Task: estimate the rev-vdW-DF2 result for ordered Sn₀.₆₂₅Ge₀.₃₇₅O (P4mm, No. 99) ((001)-plane biaxial strain: -1.2%).
Answer: lattice constant a 3.711 Å, lattice constant c 18.89 Å, density 5.997 g/cm³, mean distance to the nearest neighbour 2.152 Å, shortest distance from Sn to its first shell of neighbours 2.206 Å and longest distance from Sn to its first shell of neighbours 2.221 Å

Task: estimate the DFT (r2SCAN) result for TiVN2 (R-3m) (-2.25% biaxial strain in the (0001) plane).
Answer: lattice constant a 2.891 Å, lattice constant c 29.31 Å, density 5.956 g/cm³, mean distance to the nearest neighbour 2.058 Å, shortest distance from N to its first shell of neighbours 2.040 Å and longest distance from N to its first shell of neighbours 2.095 Å

Task: estimate the rev-vdW-DF2 result for Cr2Se2ClI (Pmm2).
Answer: lattice constant a 3.643 Å, lattice constant b 4.999 Å, lattice constant c 7.951 Å, density 4.866 g/cm³ and mean distance to the nearest neighbour 2.503 Å

Task: estimate the DFT (r2SCAN) result for Sn6S5 (C2/m) (+0.8% uniaxial strain along [001]).
Answer: lattice constant a 7.031 Å, lattice constant b 12.82 Å, lattice constant c 6.639 Å, density 5.237 g/cm³, mean distance to the nearest neighbour 2.666 Å and shortest distance from S to its first shell of neighbours 2.638 Å

When Al2SiO5 (P-1) is measured, a = 7.126, b = 7.852, c = 5.572 Å (single crystal, single-crystal X-ray diffraction, on the paper's own axes). When unstrained Al2SiO5 (kyanite, P-1) is measured, the density is 3.6 g/cm³.
Q: What does DFT (r2SCAN) give for kyanite (Al₂SiO₅) (-2.4% uniaxial deformation along [100])?
A: The lattice constant a is 5.434 Å, the lattice constant b is 7.134 Å, the lattice constant c is 7.901 Å, the density is 3.728 g/cm³, the mean distance to the nearest neighbour is 1.716 Å and the shortest distance from O to its first shell of neighbours is 1.618 Å.

Q: What does DFT (r2SCAN) give for Ta₂W₆NbMo (Amm2, No. 38)?
A: The lattice constant a is 3.196 Å, the lattice constant b is 4.530 Å, the lattice constant c is 22.64 Å, the density is 16.76 g/cm³ and the mean distance to the nearest neighbour is 2.748 Å.

Q: What does DFT (r2SCAN) give for BaRh₃Zn₂ (P6/mmm, No. 191) ((0001)-plane biaxial strain: -3.6%)?
A: The lattice constant a is 5.422 Å, the lattice constant c is 4.066 Å, the density is 9.254 g/cm³, the mean distance to the nearest neighbour is 2.660 Å, the shortest distance from Ba to its first shell of neighbours is 3.130 Å and the longest distance from Ba to its first shell of neighbours is 3.388 Å.

Experiment gives ScPb2TaO6 (Fm-3m) at ambient pressure a = 8.136 Å (powder X-ray diffraction).
Q: What does hybrid DFT (HSE06) give for cubic ScPb₂TaO₆ (under an applied pressure of 6 GPa)?
A: The lattice constant a is 8.043 Å, the density is 9.398 g/cm³, the mean distance to the nearest neighbour is 2.150 Å, the shortest distance from Ta to its first shell of neighbours is 1.964 Å, the longest distance from Ta to its first shell of neighbours is 1.964 Å and the change in volume is -3.175 %.

Q: What does DFT (r2SCAN) give for V₃GaC (Cmcm, No. 63) (under an applied pressure of 6 GPa)?
A: The lattice constant a is 2.953 Å, the lattice constant b is 10.03 Å, the lattice constant c is 7.884 Å, the density is 6.673 g/cm³, the mean distance to the nearest neighbour is 2.108 Å and the shortest distance from C to its first shell of neighbours is 1.998 Å.

When unstrained MgSiO3 (enstatite, Pbca) is measured, the density is 3.21 g/cm³ (theoretical density).
Q: What does hybrid DFT (HSE06) give for MgSiO₃ post-perovskite (Cmcm, No. 63) (-1.2% uniaxial deformation along [100])?
A: The lattice constant a is 2.647 Å, the lattice constant b is 9.088 Å, the lattice constant c is 6.654 Å, the density is 4.166 g/cm³, the mean distance to the nearest neighbour is 1.836 Å and the shortest distance from Si to its first shell of neighbours is 1.789 Å.

Q: What does DFT (PBEsol) give for RhCo₅Ni₄ (P3m1, No. 156) ((0001)-plane biaxial strain: -2.25%)?
A: The lattice constant a is 2.443 Å, the lattice constant c is 20.28 Å, the density is 10.02 g/cm³, the mean distance to the nearest neighbour is 2.429 Å, the shortest distance from Ni to its first shell of neighbours is 2.432 Å and the longest distance from Ni to its first shell of neighbours is 2.596 Å.

Task: estimate the DFT (PBEsol) result for MnFe₃Co₃Pt (P4mm, No. 99) ((001)-plane biaxial strain: -2%) (remark: not the ground state).
Answer: lattice constant a 3.502 Å, lattice constant c 7.437 Å, density 10.82 g/cm³, mean distance to the nearest neighbour 2.446 Å, shortest distance from Mn to its first shell of neighbours 2.478 Å and longest distance from Mn to its first shell of neighbours 2.728 Å

Q: What does DFT (PBEsol) give for TaTiMn₄B₂ (Amm2, No. 38) (+0.8% uniaxial deformation along [100])?
A: The lattice constant a is 6.650 Å, the lattice constant b is 2.917 Å, the lattice constant c is 8.712 Å, the density is 9.239 g/cm³, the mean distance to the nearest neighbour is 2.159 Å and the shortest distance from B to its first shell of neighbours is 2.087 Å.

Experiment gives C5H7N11O6 (P-1) a = 6.843, b = 7.191, c = 12.012 Å (single crystal, 150 K, single-crystal X-ray diffraction, on the paper's own axes).
Task: estimate the r²SCAN+D3(BJ) result for C₅H₇N₁₁O₆ (P1̄, No. 2) (under an applied pressure of 2 GPa).
Answer: lattice constant a 6.417 Å, lattice constant b 7.014 Å, lattice constant c 11.73 Å, density 2.046 g/cm³, mean distance to the nearest neighbour 1.172 Å and shortest distance from O to its first shell of neighbours 1.221 Å

Q: What does DFT (r2SCAN) give for Cr₂Mn₃Al (P4/mmm, No. 123)?
A: The lattice constant a is 2.807 Å, the lattice constant c is 8.524 Å, the density is 7.315 g/cm³, the mean distance to the nearest neighbour is 2.395 Å, the shortest distance from Cr to its first shell of neighbours is 2.347 Å and the longest distance from Cr to its first shell of neighbours is 2.450 Å.

Task: estimate the hybrid DFT (HSE06) result for Be2Zn2STe3 (R3m).
Answer: lattice constant a 4.042 Å, lattice constant c 39.54 Å, density 5.019 g/cm³, mean distance to the nearest neighbour 2.369 Å, shortest distance from Be to its first shell of neighbours 2.080 Å and longest distance from Be to its first shell of neighbours 2.463 Å